Calculated properties

* rubidium gallium hafnium oxide RbGaHf2O6 (space group P4/mmm, no. 123), at 10 GPa: PBEsol average volume per atom 13.5 Å3/atom
* cesium erbium selenide CsErSe2 (space group R-3m, no. 166): PBEsol average volume per atom 31.3 Å3/atom
* Y-Pd-In compound Y3PdIn5 (space group P-62m, no. 189), +0.75% uniaxial strain along [1-100]: r2SCAN+SOC average volume per atom 24.1 Å3/atom
* Ta4Au (space group Fmmm), +1.6% biaxial strain in the (001) plane: EAM (force field) (remark: doubtful: it relaxed to a cell whose proportions differ from the given one's by over 8%) average volume per atom 18.5 Å3/atom
* Pt4SSe9V (space group P3m1, no. 156): r2SCAN+rVV10 average volume per atom 20.9 Å3/atom
* K2NiF4-type distrontium stannate (space group I4/mmm, no. 139): BEEF-vdW average volume per atom 15.5 Å3/atom
* hafnium disulphide (space group Pca2_1, no. 29): PET-OMat-S (machine-learned potential) average volume per atom 19.9 Å3/atom
* calcium magnesium mercury oxide CaMg2Hg3O6 (space group C2/m, no. 12): MACE-MPA-0 (machine-learned potential) average volume per atom 15.2 Å3/atom
* Ta-W-Mo compound Ta3W2Mo3 (space group Immm, no. 71), +2.4% uniaxial strain along [010]: r2SCAN average volume per atom 16.6 Å3/atom
* rock salt indium(III) arsenide (space group Fm-3m, no. 225), at 1 GPa: GFN1-xTB (tight binding) average volume per atom 19.3 Å3/atom; vs measured: InAs (F-43m) at ambient pressure: volume 27.79 Å³/atom (diffraction)
* cubic trihafnium tetranitride (space group I-43d, no. 220), -3% biaxial strain in the (110) plane: rMS-RPBEl average volume per atom 10.3 Å3/atom; vs measured: unstrained Hf3N4 (I-43d): volume 10.75 Å³/atom (diffraction)
* TaAgCu (space group P4/nmm), -1.5% uniaxial strain along [100]: r2SCAN average volume per atom 15.7 Å3/atom
* zirconium arsenide Zr3As4 (space group I-43d, no. 220), -1.6% uniaxial strain along [001]: PBEsol average volume per atom 18.7 Å3/atom
* C8H6N2O2Te4 (space group P-1, no. 2): r2SCAN+D3(BJ)-ATM average volume per atom 14.7 Å3/atom
* Ca2CdO2S2Zn (space group P3m1, no. 156): r2SCAN+rVV10 average volume per atom 18.1 Å3/atom
* Ti-Ni compound Ti7Ni6 (space group R-3m, no. 166), +0.75% biaxial strain in the (0001) plane: MEAM (force field) average volume per atom 13.8 Å3/atom
* scandium copper oxide ScCu3O6 (space group Cmmm, no. 65), -0.5% uniaxial strain along [010]: SevenNet-0 (machine-learned potential) average volume per atom 10.4 Å3/atom
* Y-Co-Cu compound Y2CoCu (space group P4/mmm, no. 123): SevenNet-l3i5 (machine-learned potential) (remark: not the ground state) average volume per atom 20.0 Å3/atom
* CoCs5O2Se (space group P4/mmm, no. 123): r2SCAN average volume per atom 36.5 Å3/atom
* tantalum niobium oxide TaNbO5 (space group Pm, no. 6), at 5 GPa: PET-OMAD-S (machine-learned potential) average volume per atom 13.4 Å3/atom
* PtNi3Ge2 (space group P3m1): PBEsol average volume per atom 12.7 Å3/atom
* Ag2Br5HfI (space group I4mm, no. 107): rev-vdW-DF2 average volume per atom 35.6 Å3/atom
* C16H10ZnN4O2 (space group P-1, no. 2), at 3 GPa: r2SCAN+D3(BJ) average volume per atom 8.6 Å3/atom
* AsBrTe (space group C2/m, no. 12): r2SCAN+D3(BJ) average volume per atom 28.6 Å3/atom